Compound & Symmetry & Case & Functional & Remark & Result & measured \\
\hline
intermetallic TiTaNbRu$_3$(110) surface & P4mm & d$_{slab}$ = 4.3 Å & HSE03 & - & density of states N(E) averaged over approximately E$_F$ ± 0.2 eV 0.660 states/eV per atom & - \\
nickel niobium germanide NiNbGe$_2$ & P4/nmm & neutral Ge vacancy (V$_\text{Ge}$) (4-fold site), vs. pure elements, 32 atoms/cell & HSE06 & doubtful: it includes the strain energy of another functional's geometry & energy of formation 3.33 eV & - \\
intermetallic MgSc$_2$Fe(110) surface & P4/mmm & d$_{slab}$ = 4.4 Å & MS1 & - & density of states N(E) averaged over approximately E$_F$ ± 0.2 eV 1.079 states/eV per atom; electron spin polarization in an energy window around E$_F$ -17.39 %; maximum local spin moment 2.271 Bohr magnetons & - \\
intermetallic VIrAl$_2$ & Fm$\bar{3}$m & - & LDA & - & density of states N(E) averaged over approximately E$_F$ ± 0.2 eV 0.563 states/eV per atom; avg. Fermi velocity v$_F$ 4.272 10⁵ m/s; electron spin polarization in an energy window around E$_F$ 66.61 %; Hill shear modulus 97.63 GPa; VRH Young's modulus 251.4 GPa; second-order elastic constant C$_{11}$ 271.1 GPa & - \\
K$_5$H$_3$F$_2$ & C2/m & - & PBEsol & - & bulk modulus 21 GPa & - \\
scandium aluminum silicide Sc$_2$AlSi$_2$ & P4/mbm & neutral Si-on-Sc antisite (Si$_\text{Sc}$), 30-atom simulation cell & HSEsol & - & density of states N(E) averaged over approximately E$_F$ ± 0.4 eV 0.300 states/eV per atom & - \\
EuI$_2$ (europium(II) iodide) & Pbca & (001) surface plane, d$_{slab}$ = 8.1 Å & HSEsol & - & theoretical VBM–CBM gap 3.03 eV & - \\
intermetallic Mg$_2$Ni$_3$In & P6$_3$/mmc & - & MACE-MPA-0 (machine-learned potential) & - & formation energy per atom -0.17 eV per atom & - \\
NiCo$_3$SiGe(100) surface & Pmn2$_1$ & d$_{slab}$ = 7.4 Å & HSE06 & - & density of states N(E) averaged over approximately E$_F$ ± 0.2 eV 0.216 states/eV per atom; electron spin polarization in an energy window around E$_F$ 8.17 %; maximum local spin moment 1.878 Bohr magnetons & - \\
intermetallic BaFe$_2$Ga$_5$ & C2/m & - & r2SCAN & - & density of states N(E) averaged over approximately E$_F$ ± 0.4 eV 0.532 states/eV per atom; electron spin polarization in an energy window around E$_F$ -43.84 %; maximum local spin moment 2.159 Bohr magnetons & - \\
ZrSe2 & P4/nmm & Sb substituting for Se (8-fold site), 1 in 16 & PBEsol & doubtful: it relaxed to a cell whose proportions differ from the given one's by over 8% & density of states N(E) averaged over approximately E$_F$ ± 0.4 eV 0.574 states/eV per atom & - \\
magnesium cadmium zinc oxide MgCdZn$_4$O$_6$ & Pm & neutral O vacancy (V$_\text{O}$) (site 4 of 6), vs. pure elements, 24 atoms/cell & r2SCAN & - & energy of formation 2.81 eV & - \\
intermetallic La$_6$IrCo & R$\bar{3}$ & Ni substitutional on Co (Ni$_\text{Co}$), 1 out of 4 & SG4 & - & density of states N(E) averaged over approximately E$_F$ ± 0.4 eV 1.210 states/eV per atom & - \\
Cs$_2$SeO$_3$ (cesium selenite) & P$\bar{3}$m1 & - & PBEsol & doubtful & hole eff. mass (directional harmonic avg.) 2.552 m₀ & - \\
intermetallic Mg$_5$Cu(10$\bar{1}$0) surface & P$\bar{6}$2m & d$_{slab}$ = 13.8 Å & HSE06 & - & theoretical VBM–CBM gap 0.00 eV & - \\
Cs2NaYbCl6 & Fm-3m & Sr substituting for Na, 1 in 4 & r2SCAN & - & density of states N(E) averaged over approximately E$_F$ ± 0.4 eV 0.395 states/eV per atom & - \\
ZnVO3 & Pnma & - & PBEsol & - & V/N 9.4 Å3/atom & - \\
intermetallic V$_3$Mo$_2$Ru(110) surface & P4/mmm & d$_{slab}$ = 4.3 Å & MS0 & - & WF 4.50 eV & - \\
magnesium hafnium nitride MgHf$_4$N$_5$ & - & film, in (001) orientation,, t$_{film}$ ≈ 9 Å, surface ∥ parent {100}_cubic, outermost Mg → Cd & PBEsol & - & WF 3.83 eV & - \\
Fe3Ge & Pm-3m & - & PBEsol & - & density of states N(E) averaged over approximately E$_F$ ± 0.4 eV 0.927 states/eV per atom; electron spin polarization in an energy window around E$_F$ -52.24 %; maximum local spin moment 2.140 Bohr magnetons & ordered moment = 2.2 μB (for Fe, magnetization and Mossbauer spectroscopy) \\
Hf3TiC2N2 & C2/m & neutral Hf vacancy (site 3 of 4), 48-atom cell & rev-vdW-DF2 & - & density of states N(E) averaged over approximately E$_F$ ± 0.4 eV 0.237 states/eV per atom & - \\
SnCdPSb & I2$_1$2$_1$2$_1$ & In substitutional on Sn (In$_\text{Sn}$), 1 out of 8 & PET-OMat-S (machine-learned potential) & - & substitution energy -0.02 eV & - \\
intermetallic Nb$_2$Ga$_3$Al$_3$ & P$\bar{4}$m2 & neutral Ga-on-Al antisite (Ga$_\text{Al}$) (next to 4 Al, 4 Ga and 4 Nb), vs. pure elements, 32 atoms/cell & HSE06 & doubtful: it includes the strain energy of another functional's geometry & energy of formation 0.26 eV & - \\
intermetallic MoIr$_2$Al(110) surface & P4/mmm & d$_{slab}$ = 4.0 Å & HSE06 & doubtful: it includes the strain energy of another functional's geometry & surface energy 2.97 J m⁻² & - \\
Pb6Se5 & C2/m & In substituting for Pb (site 2 of 2), 1 in 18 & PET-OMat-S (machine-learned potential) & - & substitution energy 0.01 eV & - \\
InBiSb$_2$Se$_6$ & Cm & 2D slab, 1-layer slab & SCAN+rVV10 & doubtful: it includes the strain energy of another functional's geometry & formation energy per atom -0.29 eV per atom & - \\
intermetallic Co$_5$RhNi$_5$ & P1 & - & MACE-MPA-0 (machine-learned potential) & - & Hill shear modulus 108.7 GPa; VRH Young's modulus 279.1 GPa; ω$_{max}$(Γ) of the simulation cell 246.3 1/cm; mixing energy relative to Rh$_6$Ni$_5$ and Co$_6$Ni$_5$ in the P$\bar{1}$ structure 7.988 meV/atom; polycrystalline Poisson's ratio ν (Hill average) 0.283; speed of sound (longitudinal, polycrystalline) 6.256 km s⁻¹ & - \\
intermetallic RhCu$_4$Al$_5$(110) surface & P4/m & d$_{slab}$ = 9.3 Å & r2SCAN & - & density of states N(E) averaged over approximately E$_F$ ± 0.2 eV 0.318 states/eV per atom & - \\
beryllium mercury sulfide BeHg$_3$S$_4$ & P$\bar{4}$3m & - & r2SCAN & - & ω$_{max}$(Γ) of the simulation cell 464.4 1/cm; polycrystalline Poisson's ratio ν (Hill average) 0.348; speed of sound (longitudinal, polycrystalline) 3.769 km s⁻¹; isotropic aggregate V$_S$ 1.819 km s⁻¹; Debye temperature Θ$_D$ from the average sound velocity 215.6 K & - \\
Mg2Pd & I4/mcm & (101) surface, 8.4 Å film & r2SCAN+SOC & - & density of states N(E) averaged over approximately E$_F$ ± 0.2 eV 0.359 states/eV per atom & - \\
osmium thallium oxide OsTlO$_3$ & R$\bar{3}$ & - & HSE12s+SOC & - & theoretical minimum direct energy gap 0.276 eV & - \\
Y4SnBi2 & I-42d & neutral Y interstitial, 28-atom cell, from the pure elements & SevenNet-l3i5 (machine-learned potential) & - & energy of formation 2.57 eV & - \\